Computed values

At the HISS level, MoV2Si2 [#127] shows a computed energy band gap of 0.00 eV.

According to r2SCAN, triclinic CuWO4 [P-1] (remark: not the ground state) has a largest atomic spin magnetic moment of 0.705 μ_B. When it is measured, the ordered moment is 0.67 μB (triclinic cuproscheelite, for Cu).

According to MS-PBEl, Bi substituting for Mo (site 2 of 2) in TiMo2TaSe8 [Pmm2] (1 in 8) (remark: doubtful: it includes the strain energy of another functional's geometry) has a substitution energy of 2.71 eV.

According to HSE06, Hf substituting for Ti in Ti3AuC [Pm-3m] (1 in 21) has an average DOS within approximately ±0.4 eV of the Fermi level of 0.312 states/eV per atom.

According to BEEF-vdW, the (111) surface of K2IrBr6 [Fm-3m] (11.7 Å film) (remark: doubtful: it includes the strain energy of another functional's geometry) has a surface energy σ of 0.13 J m⁻².

At the optPBE-vdW level, AgAuSn2Sb2 [Pca21] (remark: doubtful: it includes the strain energy of another functional's geometry) shows an energy relative to the composition-weighted average of AuSnSb and AgSnSb in their Pbca forms of 19.48 meV/atom.

At the HSEsol level, L12-ordered CuAu3 shows an average DOS within approximately ±0.4 eV of the Fermi level of 0.237 states/eV per atom.

At the r²SCAN+rVV10 level, Y substituting for Zr in ZrNiCuSi2 [I-4m2] (1 in 5) shows an average DOS within approximately ±0.4 eV of the Fermi level of 0.306 states/eV per atom.

According to HSE06, S_P (next to 3 Al and 1 In) in Al3InP3As [#38] (1 in 12) has a computed widest DOS gap near the Fermi level EF of 1.556 eV and a computed energy of the lowest unoccupied state relative to the highest occupied state of 0.000 eV.

At the LAK level, IrPdGe2 [Pmn21] shows an average DOS within approximately ±0.4 eV of the Fermi level of 0.193 states/eV per atom.

According to rVV10, Va_Te[0] (site 5 of 10) in Ge4Bi3InTe10 [#6] (36-atom cell) has an average DOS within approximately ±0.4 eV of the Fermi level of 0.278 states/eV per atom.

At the r²SCAN+D3(BJ)-ATM level, ScYCS(11-20) surface [#160] (5.3 Å film) shows an IP of 3.28 eV.

At the r2SCAN level, Va_C[0] (site 3 of 3) in SnSi5C3Ge3 [#25] (48-atom cell, from the pure elements) shows an energy of formation of 1.06 eV.

At the PBEsol level, Va_C[0] (site 1 of 2) in AlZr6C4 [#11] (44-atom cell) shows an average DOS within approximately ±0.4 eV of the Fermi level of 0.411 states/eV per atom.

At the HSE06+D3 level, CdAt2 [#166] (remark: doubtful) shows a hole effective mass mh* harmonically averaged over directions of 0.708 m0.

At the PBEsol level, Si7GeSn6 [Imm2] shows a computed energy of the lowest unoccupied state relative to the highest occupied state of 0.000 eV.